Computed values

At the rVV10 level, KNbO3 (Pm-3m, No. 221) shows a lattice constant a of 4.037 Å. Experimentally, KNbO3 (Pm-3m) has a = 4.021 Å (cubic perovskite).
At the rev-vdW-DF2 level, spinel FeCr2S4 shows a spin moment of Fe of 2.84 μB and a spin moment of Cr of 2.51 μB. Measurements on it find an ordered moment of 3.69 μB (for Fe, 4 K, neutron powder diffraction) and an ordered moment of 2.9 μB (for Cr, 4.2 K, neutron powder diffraction).